Calculated properties

TiNbRu$_{4}$Al$_{2}$ (space group Pmm2, orthorhombic)
functional: PBEsol
remark: without LO-TO splitting
highest-frequency Γ mode without LO–TO splitting: 364 cm-1

TiSi$_{5}$C$_{6}$ (space group P3m1, trigonal)
functional: r2SCAN
remark: without LO-TO splitting
highest-frequency Γ mode without LO–TO splitting: 917 cm-1

Ti5WIn2 (space group I4/mmm)
functional: PET-OMat-S (machine-learned potential)
remark: without LO-TO splitting
highest-frequency Γ mode without LO–TO splitting: 243 cm-1

BaPdBi$_{2}$ (space group Cmcm, orthorhombic)
functional: r2SCAN
remark: without LO-TO splitting
highest-frequency Γ mode without LO–TO splitting: 143 cm-1

CdHgZn5Te7 (space group R3m)
functional: PBEsol
remark: without LO-TO splitting
highest-frequency Γ mode without LO–TO splitting: 197 cm-1

MgMn$_{2}$Se$_{2}$Te (space group Imm2, orthorhombic), on the lattice of MgZn2Se2Te
functional: PET-OMat-S (machine-learned potential)
remark: without LO-TO splitting
highest-frequency Γ mode without LO–TO splitting: 288 cm-1

AlB$_{3}$As$_{4}$ (space group R3m, rhombohedral), on the lattice of AlB3P4
functional: PBEsol
remark: without LO-TO splitting
highest-frequency Γ mode without LO–TO splitting: 782 cm-1

CoNi$_{7}$ (space group Fm$\bar{3}$m, cubic)
functional: PBEsol
remark: without LO-TO splitting
highest-frequency Γ mode without LO–TO splitting: 311 cm-1

Au$_{3}$Ag$_{2}$ (space group Immm, orthorhombic)
functional: r2SCAN
remark: without LO-TO splitting
highest-frequency Γ mode without LO–TO splitting: 144 cm-1

W$_{2}$Mo$_{2}$S$_{7}$Se (space group P3m1, trigonal)
functional: GFN1-xTB (tight binding)
remark: doubtful: it relaxed to a cell whose proportions differ from the given one's by over 8%; without LO-TO splitting
highest-frequency Γ mode without LO–TO splitting: 444 cm-1

Mo4Rh3Pt (space group Cmm2)
functional: PET-OMat-S (machine-learned potential)
remark: without LO-TO splitting
highest-frequency Γ mode without LO–TO splitting: 240 cm-1

Mg$_{3}$AlGaSe$_{6}$ (space group R3m, rhombohedral), +1.5% uniaxial strain along [1-100]
functional: PET-OMAD-S+D3(BJ) (machine-learned potential)
remark: without LO-TO splitting
highest-frequency Γ mode without LO–TO splitting: 366 cm-1

9R-BaRuO$_{3}$, +1.6% uniaxial strain along [0001], other dimensions held
functional: PBEsol
remark: without LO-TO splitting
highest-frequency Γ mode without LO–TO splitting: 641 cm-1
experimental value: unstrained BaRuO3 (9-layer polytype, R-3m): highest zone-centre phonon = 625 cm⁻¹ (single crystal, 300 K, Raman scattering)

Ga$_{5}$AlN$_{6}$ (space group Cmmm, orthorhombic), -1% biaxial strain in the (001) plane
functional: PBEsol
remark: without LO-TO splitting
highest-frequency Γ mode without LO–TO splitting: 645 cm-1

Pd$_{7}$In (space group Fm$\bar{3}$m, cubic)
functional: PBEsol
remark: without LO-TO splitting
highest-frequency Γ mode without LO–TO splitting: 226 cm-1

LuTaS$_{4}$ (space group C2/c, monoclinic)
functional: HSE06
remark: without LO-TO splitting
highest-frequency Γ mode without LO–TO splitting: 445 cm-1

RaMgPH (space group P3m1, trigonal), -0.5% biaxial strain in the (0001) plane
functional: r2SCAN
remark: without LO-TO splitting
highest-frequency Γ mode without LO–TO splitting: 1043 cm-1

TaFe2Rh (space group I4/mmm)
functional: HSEsol
remark: doubtful: it relaxed to a cell whose proportions differ from the given one's by over 8%; without LO-TO splitting
highest-frequency Γ mode without LO–TO splitting: 280 cm-1

Ca2PdSn3 (space group Cm)
functional: PBEsol
remark: without LO-TO splitting
highest-frequency Γ mode without LO–TO splitting: 188 cm-1

KYS$_{2}$ (space group R$\bar{3}$m, rhombohedral)
functional: LDA
remark: without LO-TO splitting
highest-frequency Γ mode without LO–TO splitting: 276 cm-1

KNbO3 (space group P4mm)
functional: AM05
remark: without LO-TO splitting
highest-frequency Γ mode without LO–TO splitting: 611 cm-1
experimental value: KNbO3 (orthorhombic perovskite, Amm2): highest zone-centre phonon = 600 cm⁻¹ (ceramic, 300 K, Raman)

Pb$_{2}$AsI (space group R$\bar{3}$m, rhombohedral)
functional: r2SCAN
remark: without LO-TO splitting
highest-frequency Γ mode without LO–TO splitting: 137 cm-1

ZnHg$_{3}$S$_{2}$Te$_{2}$ (space group R3m, rhombohedral)
functional: Stillinger-Weber (force field)
remark: without LO-TO splitting
highest-frequency Γ mode without LO–TO splitting: 336 cm-1

CaRhPtO6 (space group P312)
functional: PET-OMat-S (machine-learned potential)
remark: without LO-TO splitting
highest-frequency Γ mode without LO–TO splitting: 592 cm-1

CaHgBr2 (space group R-3m)
functional: HSE06
remark: without LO-TO splitting
highest-frequency Γ mode without LO–TO splitting: 234 cm-1

PdPt5 (space group C2/m)
functional: PBEsol
remark: without LO-TO splitting
highest-frequency Γ mode without LO–TO splitting: 210 cm-1

Cs4OCl2 (space group I4/mmm)
functional: PBEsol
remark: without LO-TO splitting
highest-frequency Γ mode without LO–TO splitting: 205 cm-1

MgZn$_{2}$SbS$_{4}$ (space group I$\bar{4}$2m, tetragonal)
functional: PET-OMat-S (machine-learned potential)
remark: without LO-TO splitting
highest-frequency Γ mode without LO–TO splitting: 321 cm-1

tetragonal scheelite BiVO4 (space group I41/a)
functional: PET-MAD-S 1.6 (machine-learned potential)
remark: without LO-TO splitting
highest-frequency Γ mode without LO–TO splitting: 790 cm-1
experimental value: BiVO4 (C2/c): highest zone-centre phonon = 831 cm⁻¹ (295 K, Raman scattering)

Si4Ge3Sn (space group R3m)
functional: PBEsol
remark: without LO-TO splitting
highest-frequency Γ mode without LO–TO splitting: 458 cm-1

Mg₂PbGeN₄ (space group Pmn2₁), at the lattice parameters of Mg₂SnGeN₄
functional: r2SCAN
remark: without LO-TO splitting
highest-frequency Γ mode without LO–TO splitting: 750 cm-1

TiSnTe$_{4}$ (space group P3m1, trigonal), +0.75% biaxial strain in the (0001) plane
functional: r2SCAN+rVV10
remark: without LO-TO splitting
highest-frequency Γ mode without LO–TO splitting: 232 cm-1